First-principles data

compound, space group, system, method, remark, atomic volume [Å³ per atom], measured
Y2Ni2Te, P-6m2, -, optPBE-vdW, -, 22.6, -
WN, P-62m, -, GGA-PBEsol, -, 10.7, WN (P-6m2): volume = 10.23 Å³/atom (diffraction)
TeSe2, C2, -1% uniaxial strain along [010], PET-OMat-S+D3(BJ) (machine-learned potential), doubtful: it relaxed to a cell whose proportions differ from the given one's by over 8%, 26.8, -
Cs3Ag3P2, R-3m, -, r²SCAN, -, 31.9, -
K2PbSb2, Ibam, -, PET-OMat-S (machine-learned potential), -, 43.1, -
Cs2PbClI5, I4mm, -, PET-OMat-S (machine-learned potential), -, 47.1, -
TaVGe, P4/nmm, -, HSE, -, 15.1, -
MgLa2TiO6, C2/m, -, MACE-MPA-0 (machine-learned potential), -, 12.4, MgLa2TiO6 (P21/c): volume = 12.10 Å³/atom (diffraction)
Be4ZnCd3Se8, P1, -, r²SCAN, -, 21.6, -
Ag2HPS4, P1, -, PET-MAD-S 1.6 (machine-learned potential), -, 20.2, -
YCuAl5, P4/mmm, -, r²SCAN, -, 17.7, -
SrCaMgAsBi, Cmc21, -, GGA-PBEsol, -, 29.6, -
LaFe2Si, C2/m, -, GGA-PBEsol, doubtful: it relaxed to a cell whose proportions differ from the given one's by over 8%, 17.8, -
Mo2N, R-3m, at 2 GPa, GGA-PBEsol, -, 11.7, Mo2N (I41/amd) at ambient pressure: volume = 11.76 Å³/atom (diffraction)
LaPtGaN, P4/nmm, -, HSE03, -, 17.6, -
Y2C, P6_3/mmc, -, MACE-MPA-0 (machine-learned potential), -, 23.2, Y2C (R-3m): volume = 22.71 Å³/atom (diffraction)